First-principles data

[r2SCAN meta-GGA] BaNiF6 (space group R-3m), -1% uniaxial strain along [1-100]: computed electronic band gap = 2.18 eV
[DFT (PBEsol)] M-YTaO4: computed electronic band gap = 4.03 eV [measured: optical gap 5.0 eV (single crystal, absorption edge from Tauc plots of polarized transmittance)]
[rVV10] SnMgTe2 (space group P3m1) (remark: doubtful: the gap is so narrow that the bands may be crossed or inverted): computed electronic band gap = 0.12 eV
[HSE06 hybrid DFT] InAl3BP5 (space group R3m): computed electronic band gap = 1.00 eV
[CAM-B3LYP] V2MoO8 (space group Cmm2), +2% uniaxial strain along [001]: computed electronic band gap = 5.29 eV
[HSE06 hybrid DFT] CaCd2Zn2Se5 (space group R3m): computed electronic band gap = 1.73 eV
[r2SCAN meta-GGA] ordered Ge2.5Si0.5N4 (space group F-43m), +1.5% biaxial strain in the (111) plane, other dimensions held: computed electronic band gap = 2.29 eV
[r2SCAN meta-GGA] Nb5Sn (space group Cmmm): computed electronic band gap = 0.00 eV
[PBEsol+DMFT] CoSb2 (space group I4/mcm): computed electronic band gap = 0.00 eV [measured: CoSb2 (P21/c): band gap 0.17 eV (thermal gap)]
[WC] NaIO3 (space group P63): computed electronic band gap = 3.96 eV
[HSE06 hybrid DFT] Ca2AuAg (space group Fm-3m): computed electronic band gap = 0.00 eV
[r2SCAN0] Sc2InN3 (space group P-3m1), at 4 GPa: computed electronic band gap = 3.11 eV
[HISS+SOC] W3SiGe5 (space group C2), +5.4% shear strain between [001] and [010]: computed electronic band gap = 0.00 eV
[r2SCAN meta-GGA] GaAl4BAs6 (space group Cm): computed electronic band gap = 0.95 eV
[PBEsol+U] In2MnSnS4 (space group I-42m) (remark: doubtful: the gap is so narrow that the bands may be crossed or inverted): computed electronic band gap = 0.12 eV
[DFT (PBEsol)] TiRhCuGa (space group F-43m), +1.2% biaxial strain in the (111) plane: computed electronic band gap = 0.00 eV
[HSE06 hybrid DFT] Ga4SnBi2Se (space group I-42m): computed electronic band gap = 0.00 eV
[HSE06 hybrid DFT] Mg2ZnN2 (space group I4/mmm), -3.6% biaxial strain in the (100) plane, other dimensions held: computed electronic band gap = 0.92 eV
[GW (G0W0 from HSE06)] Te2Se (space group R3m), -1.2% biaxial strain in the (0001) plane: computed electronic band gap = 0.82 eV
[optB88-vdW] PtAu (space group P4/nmm): computed electronic band gap = 0.00 eV [measured: Au0.5Pt0.5 (alloy): band gap 0 eV (metallic, no gap)]
[DFT-LDA] ZrGaIn2 (space group I4/mmm): computed electronic band gap = 0.00 eV
[DD-PBE0] KAsF6 (space group R-3) (remark: doubtful: the cell may not be fully relaxed): computed electronic band gap = 12.38 eV
[HSE06 hybrid DFT] ordered Ca2Si0.5Ge0.5O4 (space group F222): computed electronic band gap = 5.62 eV
[HSE03] Sn2PbGeSe8 (space group P2/m), +4.5% shear strain between [100] and [010]: computed electronic band gap = 0.00 eV
[r2SCAN+rVV10] RbTl2NbSe4 (space group I-42m): computed electronic band gap = 2.10 eV
[N12-SX] YNbO4 (space group I41/amd): computed electronic band gap = 5.95 eV [measured: YNbO4 (monoclinic fergusonite, C2/c): band gap 4.56 eV (powder, 300 K, diffuse reflectance)]
[HSE06 hybrid DFT] CaPdO3 (space group R-3): computed electronic band gap = 3.08 eV
[HSE06 hybrid DFT] Ca3AlN3 (space group P4/mmm), +2% uniaxial strain along [001]: computed electronic band gap = 0.00 eV
[HSE06 hybrid DFT] Li4SrSb2 (space group R-3m), +4.5% shear strain between [1-100] and [0001]: computed electronic band gap = 1.02 eV
[SOGGA11-X] Be3CdS3Se (space group R3m), on the lattice of Be3ZnS3Se: computed electronic band gap = 3.62 eV
[HSE06 hybrid DFT] ordered In0.25Al0.75Sb (space group Pmm2), +0.8% uniaxial strain along [100]: computed electronic band gap = 1.42 eV
[HSE06+D3(BJ)] InGa5Se5S (space group Cm), at 4 GPa: computed electronic band gap = 1.39 eV